## Y2MnCoO6 (P-6m2)
MACE-MPA-0 (machine-learned potential) results
remark: not the ground state
bulk elastic modulus: 145 GPa

## Al2B3N4P (No. 8), at a pressure of 6 GPa
HSE06@PBE results
calculated VBM–CBM gap: 0.70 eV

## indium selenide bromide (InSeBr) (No. 62)
PBE0@PBE results
calculated VBM–CBM gap: 2.63 eV

## Al3B3N4As2 (No. 156)
PET-OMAD-S+D3(BJ) (machine-learned potential) results
heat of formation: -0.13 eV per atom

## Fe2RuPd2Ni3 (No. 25)
PBE results
cell parameter a: 3.728 Å
lattice parameter b: 3.806 Å
lattice parameter c: 7.204 Å
density ρ: 9.775 g/cm³
mean distance to the closest neighbouring atom: 2.534 Å
shortest Ni–neighbor distance in the first coordination shell: 2.477 Å

## Sr4Bi2PN (No. 38)
PBE results
heat of formation: -0.69 eV per atom

## 8H-silicon carbide, (10-10) biaxial strain, ε = +1.5%
EDIP (force field) results
atomic volume: 10.6 Å³ per atom
observed: unstrained SiC (8-layer polytype, P63mc): volume 10.34 Å³/atom (diffraction)

## PbSrHfZrO6 (No. 216)
PBE results
heat of formation: -2.89 eV per atom

## 1T-PtSe2 (P-3m1), +1.5% biaxial strain in the (0001) plane, other dimensions held
PBE+D3(BJ) results
density of states N(E) averaged over approximately EF ± 0.2 eV: 0.249 states/eV per atom
avg. Fermi velocity vF: 4.654 10⁵ m/s

## ZrTi3O8 (No. 71)
PBEsol results
atomic volume: 10.9 Å³ per atom

## Sn4Ge2Se3Te3 (No. 156)
PET-OMat-S (machine-learned potential) results
heat of formation: -0.30 eV per atom

## YMn3Nb3Ge6 (P6mm), +1.6% biaxial strain in the (0001) plane
optB86b-vdW results
density of states N(E) averaged over approximately EF ± 0.4 eV: 0.519 states/eV per atom
spin polarisation in the vicinity of the Fermi level: 6.75 %
max. atomic spin moment ms: 2.084 μB

## In3GaS4 (No. 97), at a pressure of 0.5 GPa
PBE results
remark: doubtful: the gap is so narrow that the bands may be inverted
conduction-band effective mass: 0.40 mₑ

## niobium pentoxide (Nb2O5) (No. 59)
LDA results
heat of formation: -3.04 eV per atom
observed: Nb2O5 (phase not stated): formation enthalpy -2.821 eV/atom (298 K)

## SrMgSe2 (No. 166), (0001) biaxial strain, ε = +0.75%
PET-OMat-S+D3(BJ) (machine-learned potential) results
strain energy: 0.857 meV atom⁻¹
average in-plane stress (tensile positive): 0.731 GPa

## PdCuAl2 (No. 164), at the lattice parameters of AuCuAl2
PBE results
density of states N(E) averaged over approximately EF ± 0.2 eV: 0.491 states/eV per atom
avg. Fermi velocity vF: 7.934 10⁵ m/s

## Na5LiS6 (No. 38), (001) biaxial strain, ε = -2.25%
PBE results
conduction-band effective mass: 0.34 mₑ

## NiAs-type TiAs (P63/mmc)
r2SCAN results
atomic volume: 17.7 Å³ per atom

## Ti2ZrN3 (No. 10)
PET-MAD-S 1.6 (machine-learned potential) results
remark: without LO-TO splitting
maximum zone-center phonon frequency (no LO-TO splitting): 585 cm^-1

## TaMoSe3Te (P3m1)
PBE+D3(BJ) results
density of states N(E) averaged over approximately EF ± 0.4 eV: 0.404 states/eV per atom
spin polarisation in the vicinity of the Fermi level: -3.02 %
max. atomic spin moment ms: 0.255 μB

## HfTi3Ge4Si4 (No. 5)
r2SCAN results
atomic volume: 15.4 Å³ per atom

## rock-salt ZrN (Fm-3m)
PBEsol results
remark: without LO-TO splitting
maximum zone-center phonon frequency (no LO-TO splitting): 504 cm^-1

## L12 AuCu3 (Pm-3m), at 8 GPa
PBE results
density of states N(E) averaged over approximately EF ± 0.2 eV: 0.242 states/eV per atom

## In2AlP2Sb (Imm2), -0.75% biaxial strain in the (100) plane
PBEsol results
longest In–neighbour distance in the first coordination sphere: 2.748 Å
strain component in the direction normal to (100): 0.531 %